DFT results

PtAgZn₂ (Fm-3m)
functional: HISS
electronic DOS in a window of about ±0.2 eV centered on the Fermi energy: 0.242 states/eV per atom
average electron speed at the Fermi level: 13.95 10⁵ m/s
G_VRH: 35.39 GPa
Young's modulus E in the Hill approximation: 97.97 GPa
elastic stiffness constant C11: 153.4 GPa
elastic stiffness constant C12: 135.1 GPa

wurtzite BeO (P63mc), -1% uniaxial strain along [11-20]
functional: DFT-PBEsol
V/N: 6.8 Å3/atom
observed: unstrained BeO (P63mc): volume 6.90 Å³/atom (diffraction)

Ta₂V (P4/nmm), on the lattice of Ta2Mo
functional: DFT-HSE06
electronic DOS in a window of about ±0.2 eV centered on the Fermi energy: 1.035 states/eV per atom

Hf4BN (Cmmm)
functional: SevenNet-0 (machine-learned potential)
remark: without LO-TO splitting
highest phonon wavenumber at q = 0 (without LO–TO splitting): 485 cm^-1

stannite Cu2CdSnSe4 (I-42m), +3% uniaxial strain along [001]
functional: r²SCAN+D3(BJ)+SOC
E_strain: 2.518 meV per atom
tension-positive uniaxial stress: 1.160 GPa

Y2Ru3Pt (R-3m)
functional: DFT-PBEsol
lowest q = 0 optical phonon frequency ν_opt (minus sign if imaginary): 91.60 cm^-1

PInO3 (Cmc21)
functional: r²SCAN+D3(BJ)-ATM
remark: doubtful
hole effective mass m_h* harmonically averaged over directions: 2.440 m₀

Mn₂AlGe (I4mm), -1% uniaxial strain along [110]
functional: DFT-r2SCAN
remark: without LO-TO splitting
highest phonon wavenumber at q = 0 (without LO–TO splitting): 440 cm^-1

Ga3AlAs2Sb2 (Pmm2)
functional: PET-OMat-S (machine-learned potential)
remark: without LO-TO splitting
highest phonon wavenumber at q = 0 (without LO–TO splitting): 338 cm^-1

Zr2SSeTe2 (P3m1), -0.5% uniaxial strain along [11-20]
functional: r²SCAN+D3(BJ)
lattice constant a: 3.852 angstrom
lattice parameter c: 12.85 angstrom
ρ_calc: 5.534 g/cm3
⟨d_NN⟩: 2.714 angstrom
minimum distance from Zr to its nearest neighbors: 2.561 angstrom
longest Zr–X distance (X = first-shell neighbor): 2.908 angstrom

Cs2Pd2PtSe4 (Fmmm), +0.75% biaxial strain in the (010) plane
functional: DFT-r2SCAN
lowest q = 0 optical phonon frequency ν_opt (minus sign if imaginary): 43.97 cm^-1
average electronic part of the relative permittivity: 6.369
directionally averaged long-wavelength refractive index: 2.524

SrAl₂S₂Se₂ (Cccm)
functional: DFT-PBEsol
V/N: 24.5 Å3/atom

CaPd₂PAs (I4mm)
functional: DFT-PBEsol
V/N: 17.4 Å3/atom

CdCu₄ (I4/m)
functional: AM05
electronic DOS in a window of about ±0.2 eV centered on the Fermi energy: 0.286 states/eV per atom

Ba₂Al₂Se₅ (P-3m1)
functional: DFT (LDA)
lowest q = 0 optical phonon frequency ν_opt (minus sign if imaginary): 44.37 cm^-1

ordered Si₀.₅Sn₀.₅ (P-6m2)
functional: r²SCAN+D3(BJ)
V/N: 26.8 Å3/atom